Simulation summary

| crystal | symmetry | system | functional | result | measured |
|---|---|---|---|---|---|
| GaIn$_3$SSe$_3$ | No. 8 | at 4 gigapascals | r2SCAN0 | calculated E$_g$^dir 2.245 eV | - |
| CsSScTe | No. 160 | - | WC | calculated E$_g$^dir 1.232 eV | - |
| Al$_4$As$_3$GaP$_2$ | No. 160 | - | LDA | calculated E$_g$^dir 1.428 eV | - |
| CClF$_3$ | No. 36 | - | DD-r2SCANH | calculated E$_g$^dir 12.33 eV | - |
| orthorhombic tridymite (SiO2) | C2221 | +1% biaxial strain in the (001) plane, other dimensions held | DD-RSH-CAM | calculated E$_g$^dir 11.00 eV | unstrained SiO2 (P42/mnm): optical gap 8.75 eV (single crystal, 290 K, optical absorption threshold) |
| scandium indium gallium nitride ScIn$_3$GaN$_5$ | No. 160 | - | MS2 | calculated E$_g$^dir 0.469 eV | - |
| barium palladium oxide BaPdO$_3$ | No. 186 | +1.2% uniaxial strain parallel to [11$\bar{2}$0] | GW (G0W0@HSE06) | calculated E$_g$^dir 4.116 eV | - |
| lithium thallium gallium telluride Li$_2$TlGaTe$_4$ | No. 82 | -2% uniaxial strain parallel to [001] | PBEsol | calculated E$_g$^dir 1.074 eV | - |
| Ag$_2$GeSe$_2$Te | No. 36 | - | HSE06 | calculated E$_g$^dir 0.924 eV | - |
| BiF$_5$Ge | No. 15 | - | HSE06 | calculated E$_g$^dir 4.175 eV | - |
| InGaAl3N5 | Imm2 | - | revTPSS | calculated E$_g$^dir 1.915 eV | - |
| BeHgZn2S4 | #160 | under uniaxial strain of +0.75% in the [1-100] direction | HSE06 | calculated E$_g$^dir 2.022 eV | - |
| magnesium cadmium mercury sulfide MgCd$_2$HgS$_4$ | No. 6 | +1.2% uniaxial strain parallel to [001] | MS-PBEl | calculated E$_g$^dir 1.383 eV | - |
| ordered PbS$_{0.4}$Se$_{0.6}$ | No. 139 | under biaxial strain of +3% in the (001) plane, other dimensions fixed | HSE06 | calculated E$_g$^dir 0.966 eV; strain energy per atom 20.34 meV/atom; average in-plane normal stress (+ tensile, − compressive) 3.514 GPa | - |
| cadmium telluride CdTe | - | shear strain of +2.25% between the [110] and [001] directions | LDA | calculated E$_g$^dir 0.584 eV | unstrained CdTe (F-43m): band gap 1.56 eV (0 K) |
| BrCaI$_2$K | No. 1 | - | evGW0@r2SCAN | calculated E$_g$^dir 6.625 eV | - |
| AgCdCuSe$_4$Si | No. 82 | - | LDA | calculated E$_g$^dir 0.219 eV | - |
| CdS | P63mc | at 10 GPa | r2SCAN0 | calculated E$_g$^dir 3.362 eV | CdS (sphalerite, F-43m) at ambient pressure: band gap 2.42 eV (298 K) |
| Cd$_2$Pb$_2$STe$_3$ | No. 156 | with the lattice vectors of Cd$_2$Hg$_2$STe$_3$ | HSE06 | calculated E$_g$^dir 1.589 eV | - |
| MgZn3Se2Te2 | P3m1 | on the lattice of CdZn3Se2Te2 | evGW0@r2SCAN | calculated E$_g$^dir 1.803 eV | - |
| chalcopyrite MgP$_2$Sn | - | +3.6% uniaxial deformation along [110], cell otherwise fixed | r2SCAN | calculated E$_g$^dir 1.540 eV | - |
| rubidium sodium gold oxide Rb$_2$NaAuO | No. 123 | - | PBEsol | calculated E$_g$^dir 0.658 eV | - |
| AlPSeZn | No. 160 | - | PBEsol | calculated E$_g$^dir 1.982 eV | - |
| indium gallium yttrium nitride InGaY$_2$N$_4$ | No. 160 | +3.6% uniaxial strain parallel to [11$\bar{2}$0] | HSE06 | calculated E$_g$^dir 1.599 eV | - |
| LiNbO3-type O$_3$TiZn | - | - | PBEsol | calculated E$_g$^dir 2.925 eV | O3TiZn (R-3): band gap 3.1 eV |
| Cl | No. 14 | at 1.5 gigapascals | GW (G0W0@r2SCAN) | calculated E$_g$^dir 4.631 eV | - |
| strontium aluminum tantalum oxide Sr$_2$AlTaO$_6$ | No. 148 | - | HSE06 | calculated E$_g$^dir 5.271 eV | - |
| 2H-S$_2$Sn | - | -3% uniaxial strain parallel to [1$\bar{1}$00] | HSE06+D3(BJ) | calculated E$_g$^dir 2.753 eV | unstrained S2Sn (CdI2 type (C6), P-3m1): smallest direct gap 2.88 eV (direct transition, optical absorption) |
| calcium aluminum tantalum oxide Ca$_2$AlTaO$_6$ | No. 225 | - | QSGW | calculated E$_g$^dir 6.715 eV | - |
| B2PAs | P-4m2 | -3.6% uniaxial strain along [100] | HSE06 | calculated E$_g$^dir 1.599 eV | - |
| calcium zinc selenide CaZn$_3$Se$_4$ | No. 6 | - | HSE06 | calculated E$_g$^dir 2.359 eV | - |
| 4H-SZn | - | - | MN15 | calculated E$_g$^dir 4.914 eV | band gap 3.85 eV (4H) |